DFT results

LaMn$_{2}$Ni$_{3}$ (P6/mmm, no. 191)
functional: MACE-MPA-0 (machine-learned potential)
E$_{f}$: -0.2 eV atom⁻¹

Cd5SeTe4 (C2/m)
functional: revPBE
volume per atom: 28 Å³ per atom

CsCl-type AlRu
functional: GGA-PBEsol
density of states within about 0.2 eV of the Fermi energy: 0.789 states/eV per atom
polycrystalline shear modulus in the Voigt-Reuss-Hill approximation: 116.1 GPa
VRH Young's modulus: 296.4 GPa
elastic tensor component C$_{11}$: 342.8 GPa
elastic tensor component C$_{12}$: 159.4 GPa
elastic tensor component C$_{44}$: 136.0 GPa
expt.: shear modulus 106 GPa (polycrystal, experimental column of Table 8), Young's modulus 267 GPa (B2)

AgIn (C2/m), +1.5% biaxial strain in the (001) plane
functional: r2SCAN+SOC
density of states within about 0.2 eV of the Fermi energy: 0.308 states/eV per atom
⟨v$_{F}$⟩: 12.22 10⁵ m/s
average in-plane stress (σ$_{xx}$ + σ$_{yy}$)/2 (tensile > 0): 1.238 GPa

Ba$_{2}$ZrTiO$_{6}$ (P4/mmm, no. 123)
functional: GGA-PBE
crystal density: 5.960 g/cm^3
⟨d$_{NN}$⟩: 2.200 Å
a-axis lattice constant: 4.153 Å
cell parameter along the c axis: 8.235 Å
average Ba-site bond length (12 nearest neighbors): 2.929 Å

LaY$_{2}$LuO$_{6}$ (P3m1, no. 156)
functional: LAK
calculated minimum direct band gap: 4.798 eV

antiperovskite Cr3GaN (Pm-3m)
functional: GGA-PBE
E$_{f}$: -0.3 eV atom⁻¹

BiInSe$_{2}$Te (R3m, no. 160)
functional: PBE+D3(BJ)
incompressibility: 37 GPa

CdHgZn$_{2}$S$_{4}$ (P3m1, no. 156)
functional: Stillinger-Weber (force field)
lowest optical-branch frequency at the BZ center (negative for an imaginary mode): 45.48 cm-1

t-zirconium dioxide, -1.5% equibiaxial strain in (001)
functional: GGA-PBE
volume per atom: 11 Å³ per atom
expt.: unstrained ZrO2 (P42/nmc): volume 11.16 Å³/atom (diffraction)

chromium sulfide bromide, nanosheet
functional: r²SCAN
a-axis lattice constant: 3.534 Å
unit cell dimension b: 4.752 Å
⟨d$_{NN}$⟩: 2.431 Å
thickness t measured between outermost atomic centres: 5.609 Å
shortest Cr–neighbor distance in the first coordination shell: 2.391 Å
longest Cr bond length in the first coordination shell: 2.512 Å

Mg$_{3}$ZnO$_{4}$ (Pm-3m, no. 221), +1.2% uniaxial deformation along [111]
functional: GGA-PBEsol
a-axis lattice constant: 4.239 Å
crystal density: 4.412 g/cm^3
⟨d$_{NN}$⟩: 2.119 Å
shortest O–neighbor distance in the first coordination shell: 2.119 Å
longest O bond length in the first coordination shell: 2.119 Å
average Poisson strain: -0.226 %